At the r2SCAN level, ZnSnBi₂ (Pmmn) (+2% [001] uniaxial strain, lateral dimensions fixed) shows an average distance from each atom to its closest neighbor of 3.034 Å, a shortest Zn–neighbor distance in the first coordination shell of 3.010 Å and a largest Zn–ligand distance in the first coordination shell of 3.413 Å. At the PBEsol level, IrPt₄Ni₃ (I4/mmm) shows a lowest zone-center optical phonon frequency (negative if imaginary) of 85.14 cm^-1. According to HSE06, LiCoC₄O₄ (P4̄3m) (pressure: 8 GPa) has a calculated band gap of 5.63 eV. At the HSE06+BSE level, C₃H₉ClGe (P2₁/m) (pressure: 4 GPa) shows a binding energy Eb of the lowest-energy direct exciton of 1.587 eV, a lowest bright exciton energy of 5.472 eV and a n(589 nm) with excitonic effects of 1.852. At the PBEsol level, Ca2LaNbO6 (P21/c) (-0.5% uniaxial strain along [001]) shows a cell volume per atom of 13.7 Å³/atom. According to r2SCAN, C₁₀H₆Se₂ (P1̄) has a calculated band gap of 2.50 eV. According to SevenNet-0 (machine-learned potential), In₂GaAlO₆ (Cm) has a Voigt–Reuss–Hill shear modulus of 35.91 GPa, a Young's modulus (Voigt–Reuss–Hill average) of 96.91 GPa, a Poisson's ratio (Voigt–Reuss–Hill average) of 0.349, an isotropic aggregate VP of 5.222 km/s, a shear sound speed (polycrystalline) of 2.512 km/s and a Debye temperature from elastic wave velocities of 364.0 K. At the r2SCAN level, SrCd₅Bi₄ (P3̄m1) (+1% [112̄0] uniaxial strain) shows a cell volume per atom of 31.1 Å³/atom. According to PBEsol, Sc₂B₃N₅ (I4̄m2) (remark: without LO-TO splitting) has an ω_max(Γ) of 1016 cm^-1. According to r2SCAN, Co₅Ni₃ (Cmmm) has an E_f of -0.02 eV per atom. According to DD-r2SCANH, AlTaO₄ (Cmc2₁) has a calculated band gap of 5.68 eV. At the PBEsol level, Ga₇P₂As₃Sb₂ (Cm) (pressure: 1 GPa) shows an E_onset (α = 10 μm⁻¹) of 1.767 eV, an optical reflectance for 589 nm light of 43.48 %, a real refractive index (589 nm) of 4.439, an extinction coefficient at 589 nm of 1.354, a real refractive index (193 nm) of 0.979 and an extinction coefficient at 193 nm of 2.564. At the r2SCAN level, Heusler NbCo2Al (Fm-3m) (at 8 GPa) shows a density of states within about 0.2 eV of the Fermi energy of 0.209 states/eV per atom, a mean carrier speed at the Fermi energy of 4.612 10⁵ m/s, a DOS spin polarization near EF of 99.96 % and a largest atomic spin magnetic moment of 1.160 μB. In experiments on NbCo2Al (Fm-3m) at ambient pressure, the ordered moment is 0.67 μB (for Co). According to SOGGA, SiS2 (C2/m) (remark: doubtful) has a CBM effective mass of 0.67 m_0. According to HSE06, PbSe (P6₃mc) has a calculated min. direct gap of 0.379 eV. Measurements on PbSe (rocksalt, Fm-3m) find a smallest direct gap of 0.29 eV (300 K, direct). At the HSE06 level, Li₂SiF₆ (P321) (remark: doubtful) shows a reciprocal of the direction-averaged inverse hole effective mass of 4.462 m_0.